{"formula": "Lu2Sn2O7", "sg": "Fd-3m", "xc": "DFT (PBEsol)", "ρ_calc [g/cm3]": 8.527, "average nearest-neighbor distance ⟨dNN⟩ [Å]": 2.099, "lattice parameter a [Å]": 10.29, "average nearest-neighbor distance at the 6-coordinate Sn site [Å]": 2.050, "experimental value": "a = 10.294 Å (pyrochlore)"}
{"formula": "PtMoS2Te2", "sg": "No. 156", "xc": "rVV10", "ρ_calc [g/cm3]": 7.480, "average nearest-neighbor distance ⟨dNN⟩ [Å]": 2.574, "lattice parameter a [Å]": 3.494, "length of lattice vector c [Å]": 12.81, "average nearest-neighbor distance at the 6-coordinate Pt site [Å]": 2.636}
{"formula": "HfWCSn", "sg": "No. 160", "xc": "DFT (PBEsol)", "ρ_calc [g/cm3]": 12.96, "average nearest-neighbor distance ⟨dNN⟩ [Å]": 2.357, "lattice parameter a [Å]": 3.224, "length of lattice vector c [Å]": 21.05, "average nearest-neighbor distance at the 6-coordinate Sn site [Å]": 3.016}
{"formula": "zinc-blende ZnTe", "case": "+3% equibiaxial strain in (001)", "xc": "DFT (PBEsol)", "ρ_calc [g/cm3]": 5.616, "average nearest-neighbor distance ⟨dNN⟩ [Å]": 2.649, "min. Te–1NN distance [Å]": 2.649, "maximum first-shell Te–neighbour separation r_max [Å]": 2.649, "out-of-plane strain ε⊥ for the (001) orientation [%]": -3.542, "experimental value": "unstrained ZnTe (F-43m): density 5.51 g/cm³ (300 K)"}
{"formula": "Na2TiWO6", "sg": "No. 146", "xc": "DFT (PBE)", "ρ_calc [g/cm3]": 5.327, "average nearest-neighbor distance ⟨dNN⟩ [Å]": 1.975, "lattice parameter a [Å]": 5.455, "length of lattice vector c [Å]": 13.56, "average nearest-neighbor distance at the 6-coordinate Na site [Å]": 2.507}
{"formula": "HgSn3", "sg": "No. 194", "xc": "DFT (PBEsol)", "ρ_calc [g/cm3]": 9.056, "average nearest-neighbor distance ⟨dNN⟩ [Å]": 3.268, "lattice parameter a [Å]": 6.551, "length of lattice vector c [Å]": 5.493, "average nearest-neighbor distance at the 12-coordinate Hg site [Å]": 3.303}
{"formula": "Ga2Al2NP3", "sg": "No. 8", "xc": "DFT (PBE)", "ρ_calc [g/cm3]": 3.478, "average nearest-neighbor distance ⟨dNN⟩ [Å]": 2.128, "lattice parameter a [Å]": 10.38, "lattice parameter b [Å]": 7.433, "length of lattice vector c [Å]": 7.435, "lattice angle β of the conventional cell [°]": 90.13}
{"formula": "BaTaO3", "sg": "No. 221", "case": "-2% equibiaxial strain in (001)", "xc": "DFT (PBEsol)", "ρ_calc [g/cm3]": 9.199, "average nearest-neighbor distance ⟨dNN⟩ [Å]": 2.179, "min. Ta–1NN distance [Å]": 2.001, "maximum first-shell Ta–neighbour separation r_max [Å]": 2.065, "out-of-plane strain ε⊥ for the (001) orientation [%]": 1.157}
{"formula": "In4AlSb5", "sg": "R3m", "xc": "DFT (PBEsol)", "ρ_calc [g/cm3]": 5.424, "average nearest-neighbor distance ⟨dNN⟩ [Å]": 2.773, "lattice parameter a [Å]": 4.561, "length of lattice vector c [Å]": 55.82, "average nearest-neighbor distance at the 4-coordinate Sb site [Å]": 2.793}
{"formula": "In2NCl", "sg": "No. 160", "xc": "PBE+D3(BJ)", "ρ_calc [g/cm3]": 5.186, "average nearest-neighbor distance ⟨dNN⟩ [Å]": 2.473, "lattice parameter a [Å]": 3.581, "length of lattice vector c [Å]": 24.14, "average nearest-neighbor distance at the 4-coordinate Cl site [Å]": 2.859}
{"formula": "Ta2HfSnS4", "sg": "No. 187", "xc": "DFT (PBEsol)", "ρ_calc [g/cm3]": 8.381, "average nearest-neighbor distance ⟨dNN⟩ [Å]": 2.501, "lattice parameter a [Å]": 3.256, "length of lattice vector c [Å]": 33.98, "average nearest-neighbor distance at the 2-coordinate Hf site [Å]": 2.529}
{"formula": "hcp Ni", "sg": "No. 194", "xc": "DFT (PBE)", "ρ_calc [g/cm3]": 8.930, "average nearest-neighbor distance ⟨dNN⟩ [Å]": 2.485, "lattice parameter a [Å]": 2.485, "length of lattice vector c [Å]": 4.081, "shortest interatomic distance involving Ni [Å]": 2.485, "experimental value": "a = 2.495, c = 4.048 Å (hcp, 298 K); Ni (fcc, Fm-3m): density 8.9 g/cm³ (298 K)"}
{"formula": "α-PbO2-type SnO2", "xc": "DFT (PBEsol)", "ρ_calc [g/cm3]": 6.970, "average nearest-neighbor distance ⟨dNN⟩ [Å]": 2.043, "lattice parameter a [Å]": 4.748, "lattice parameter b [Å]": 5.757, "length of lattice vector c [Å]": 5.254, "shortest interatomic distance involving Sn [Å]": 2.043, "experimental value": "a = 4.714, b = 5.727, c = 5.214 Å (powder, X-ray diffraction, on the paper's own axes); SnO2 (tetragonal, P42/mnm): density 7 g/cm³"}
{"formula": "CsNaPb2Br6", "sg": "P4/mmm", "xc": "DFT (PBEsol)", "ρ_calc [g/cm3]": 4.333, "average nearest-neighbor distance ⟨dNN⟩ [Å]": 3.157, "lattice parameter a [Å]": 5.857, "length of lattice vector c [Å]": 11.72, "average nearest-neighbor distance at the 2-coordinate Br site [Å]": 2.932}
{"formula": "Ga4SbAs3", "sg": "No. 215", "case": "uniaxially strained by +1.5% along [110]", "xc": "DFT (PBEsol)", "ρ_calc [g/cm3]": 5.342, "average nearest-neighbor distance ⟨dNN⟩ [Å]": 2.490, "min. Ga–1NN distance [Å]": 2.476, "maximum first-shell Ga–neighbour separation r_max [Å]": 2.598, "average lateral strain [%]": -0.361}
{"formula": "SrHfO3", "sg": "No. 127", "xc": "r2SCAN meta-GGA", "ρ_calc [g/cm3]": 7.656, "average nearest-neighbor distance ⟨dNN⟩ [Å]": 2.181, "lattice parameter a [Å]": 5.739, "length of lattice vector c [Å]": 4.137, "shortest interatomic distance involving Hf [Å]": 2.067, "experimental value": "SrHfO3 (orthorhombic perovskite, Pnma): density 7.6 g/cm³"}
{"formula": "wurtzite ZnO", "sg": "No. 186", "xc": "rev-vdW-DF2", "ρ_calc [g/cm3]": 5.567, "average nearest-neighbor distance ⟨dNN⟩ [Å]": 1.989, "lattice parameter a [Å]": 3.261, "length of lattice vector c [Å]": 5.273, "shortest interatomic distance involving Zn [Å]": 1.989, "experimental value": "density 5.67 g/cm³ (298 K), a = 3.25, c = 5.21 Å"}
{"formula": "Mg2SnSiP4", "sg": "I-4", "xc": "DFT (PBEsol)", "ρ_calc [g/cm3]": 2.915, "average nearest-neighbor distance ⟨dNN⟩ [Å]": 2.356, "lattice parameter a [Å]": 5.799, "length of lattice vector c [Å]": 10.82, "first-shell ⟨d⟩ at the P site [Å]": 2.250}
{"formula": "Li2MgPbGe2", "sg": "No. 160", "xc": "DFT (PBE)", "ρ_calc [g/cm3]": 4.788, "average nearest-neighbor distance ⟨dNN⟩ [Å]": 2.723, "lattice parameter a [Å]": 4.573, "length of lattice vector c [Å]": 22.44, "average nearest-neighbor distance at the 10-coordinate Pb site [Å]": 3.134}
{"formula": "IrNi", "sg": "R-3m", "xc": "DFT-LDA", "ρ_calc [g/cm3]": 17.13, "average nearest-neighbor distance ⟨dNN⟩ [Å]": 2.541, "lattice parameter a [Å]": 2.624, "length of lattice vector c [Å]": 12.24, "average nearest-neighbor distance at the 12-coordinate Ni site [Å]": 2.582}
{"formula": "HfTi2NbO8", "sg": "Imm2", "xc": "r2SCAN meta-GGA", "ρ_calc [g/cm3]": 6.048, "average nearest-neighbor distance ⟨dNN⟩ [Å]": 1.987, "lattice parameter a [Å]": 6.628, "lattice parameter b [Å]": 6.706, "length of lattice vector c [Å]": 6.117, "average nearest-neighbor distance at the 6-coordinate Nb site [Å]": 2.006}
{"formula": "L12 ScIr3", "sg": "No. 221", "xc": "DFT (PBE)", "ρ_calc [g/cm3]": 16.81, "average nearest-neighbor distance ⟨dNN⟩ [Å]": 2.789, "lattice parameter a [Å]": 3.945, "average nearest-neighbor distance at the 12-coordinate Sc site [Å]": 2.789}
{"formula": "Ru2Pd2GeSi3", "sg": "No. 6", "xc": "DFT (PBEsol)", "ρ_calc [g/cm3]": 8.359, "average nearest-neighbor distance ⟨dNN⟩ [Å]": 2.426, "lattice parameter a [Å]": 5.670, "lattice parameter b [Å]": 3.106, "length of lattice vector c [Å]": 6.450, "lattice angle β of the conventional cell [°]": 90.50}
{"formula": "WSTe", "sg": "No. 160", "xc": "PBE+D3(BJ)", "ρ_calc [g/cm3]": 9.344, "average nearest-neighbor distance ⟨dNN⟩ [Å]": 2.523, "lattice parameter a [Å]": 3.324, "length of lattice vector c [Å]": 19.13, "average nearest-neighbor distance at the 3-coordinate W site [Å]": 2.424}
{"formula": "In3AlGaN2P3", "sg": "No. 8", "xc": "DFT (PBE)", "ρ_calc [g/cm3]": 4.814, "average nearest-neighbor distance ⟨dNN⟩ [Å]": 2.181, "lattice parameter a [Å]": 19.83, "lattice parameter b [Å]": 3.805, "length of lattice vector c [Å]": 5.328, "lattice angle β of the conventional cell [°]": 105.2}
{"formula": "cubic AlSb", "xc": "DFT (PBE)", "ρ_calc [g/cm3]": 4.096, "average nearest-neighbor distance ⟨dNN⟩ [Å]": 2.696, "lattice parameter a [Å]": 6.225, "average nearest-neighbor distance at the 4-coordinate Sb site [Å]": 2.696, "experimental value": "density 4.26 g/cm³ (cubic, 298 K), a = 6.136 Å (sphalerite, 298 K)"}
{"formula": "Cd4SSe3", "sg": "No. 160", "xc": "DFT (PBEsol)", "ρ_calc [g/cm3]": 5.453, "average nearest-neighbor distance ⟨dNN⟩ [Å]": 2.593, "lattice parameter a [Å]": 4.260, "length of lattice vector c [Å]": 41.77, "average nearest-neighbor distance at the 4-coordinate Cd site [Å]": 2.610}
{"formula": "Pb3GeO4", "sg": "Cm", "xc": "rVV10", "ρ_calc [g/cm3]": 8.533, "average nearest-neighbor distance ⟨dNN⟩ [Å]": 2.148, "lattice parameter a [Å]": 5.155, "lattice parameter b [Å]": 4.984, "length of lattice vector c [Å]": 11.49, "lattice angle β of the conventional cell [°]": 91.01}
{"formula": "BaSn2PAs", "sg": "No. 99", "xc": "r2SCAN meta-GGA", "ρ_calc [g/cm3]": 4.649, "average nearest-neighbor distance ⟨dNN⟩ [Å]": 2.799, "lattice parameter a [Å]": 5.192, "length of lattice vector c [Å]": 6.369, "average nearest-neighbor distance at the 8-coordinate Sn site [Å]": 3.230}
{"formula": "AlB5Sb6", "sg": "No. 189", "xc": "PBE+D3(BJ)", "ρ_calc [g/cm3]": 4.911, "average nearest-neighbor distance ⟨dNN⟩ [Å]": 2.187, "lattice parameter a [Å]": 6.644, "length of lattice vector c [Å]": 7.178, "first-shell ⟨d⟩ at the Sb site [Å]": 2.169}
{"formula": "Cd2ZnTe3", "sg": "No. 156", "case": "P3m1 atomic arrangement with 17% mixed pairs", "xc": "DFT (PBE)", "ρ_calc [g/cm3]": 5.478, "average nearest-neighbor distance ⟨dNN⟩ [Å]": 2.780, "lattice parameter a [Å]": 4.564, "length of lattice vector c [Å]": 22.62}
{"formula": "hexagonal Gd2O2S", "xc": "DFT (PBE)", "ρ_calc [g/cm3]": 7.247, "average nearest-neighbor distance ⟨dNN⟩ [Å]": 2.434, "lattice parameter a [Å]": 3.869, "length of lattice vector c [Å]": 6.691, "average nearest-neighbor distance at the 4-coordinate Gd site [Å]": 2.317, "experimental value": "density 7.34 g/cm³, a = 3.851, c = 6.667 Å (hexagonal La2O3 type)"}